{"formula": "hexagonal BaTiO3", "sg": "P63/mmc", "case": "+2% uniaxial strain along [0001], other dimensions held", "xc": "PBE", "remark": "doubtful", "energy relative to the unstrained structure [meV atom⁻¹]": 4.695}
{"formula": "HYO2", "sg": "Pnma, No. 62", "xc": "HSE06@PBE", "calculated E_g (direct) [eV]": 6.614}
{"formula": "ordered Hf0.5Zr0.5N", "sg": "C2/m, No. 12", "xc": "r2SCAN", "density of states N(E) averaged over approximately E_F ± 0.2 eV [states/eV per atom]": 0.307}
{"formula": "InHf3N4", "sg": "Pm-3m, No. 221", "xc": "r2SCAN", "incompressibility [GPa]": 238}
{"formula": "RuW2", "sg": "P-3m1, No. 164", "xc": "r2SCAN", "cell volume per atom [Å³/atom]": 15}
{"formula": "GeSc2SeTe3", "sg": "Imm2", "xc": "PBEsol", "cell volume per atom [Å³/atom]": 27}
{"formula": "InSc5N6", "sg": "C2/m, No. 12", "xc": "PBEsol", "length of lattice vector a [Å]": 13.89, "lattice constant b [Å]": 3.186, "c-axis length [Å]": 6.342, "crystallographic density D_x [g/cm³]": 5.150, "average nearest-neighbor distance ⟨d_NN⟩ [Å]": 2.214, "β angle of the conventional unit cell [degrees]": 103.2}
{"formula": "Ruddlesden–Popper TiLaKO4", "experiment": "band gap = 4.09 eV (powder)", "xc": "r2SCAN", "calculated energy band gap [eV]": 2.9}